{"compound": "fluorite-type PtGa2", "space_group": "Fm-3m", "system": "(110)-plane biaxial strain: -1%", "experiment": "unstrained PtGa2 (Fm-3m): volume 17.21 Å³/atom (diffraction)", "method": "DFT (LDA)", "volume [Å3/atom]": 17}
{"compound": "CaAlSiH", "space_group": "P3m1", "system": "-1% biaxial strain in the (0001) plane", "method": "DFT-PBEsol", "polycrystalline shear modulus in the Voigt-Reuss-Hill approximation [GPa]": 42.36, "Hill-averaged Young's modulus [GPa]": 103.0, "C11 [GPa]": 165.5, "C12 [GPa]": 56.69, "C13 [GPa]": 29.74}
{"compound": "CsCl-type ruthenium aluminide", "system": "(001)-plane biaxial strain: +2.4%", "experiment": "unstrained RuAl (Pm-3m): resistivity 14.3 μΩ cm (polycrystal, 300 K, van der Pauw)", "method": "DFT (r2SCAN)", "lowest optical-branch frequency at the BZ center (negative for an imaginary mode) [cm^-1]": 300.7, "basal-plane resistivity due to electron-phonon scattering at room temperature [μΩ-cm]": 7.723, "c-axis ρe-ph at room temperature [μΩ-cm]": 7.324, "electron-phonon coupling strength λ": 0.407, "electron MFP at room temperature [nm]": 8.184}
{"compound": "β-PdCu", "system": "(110)-plane biaxial strain: +1.5%", "method": "MEAM (force field)", "energy difference ΔE with respect to the unstrained lattice [meV/atom]": 4.124, "half-trace of the in-plane stress tensor (compression negative) [GPa]": 3.317}
{"compound": "ZrSiC2", "space_group": "P3m1", "method": "DFT-PBEsol", "remark": "doubtful", "average high-frequency dielectric constant": 14.84, "static refractive index n(0) averaged over directions": 3.852}
{"compound": "AlB2-type niobium diboride", "method": "r²SCAN+D3(BJ)", "volume [Å3/atom]": 9}
{"compound": "hexagonal La2O2S", "space_group": "P-3m1", "system": "at 4 GPa", "method": "DFT-PBEsol", "Debye temperature (elastic) [K]": 383.7}
{"compound": "zinc metatitanate", "space_group": "R-3", "system": "in the CdTiO3 lattice", "experiment": "unstrained ZnTiO3 (R-3): band gap 3.1 eV", "method": "PBE0", "calculated band gap [eV]": 5.4}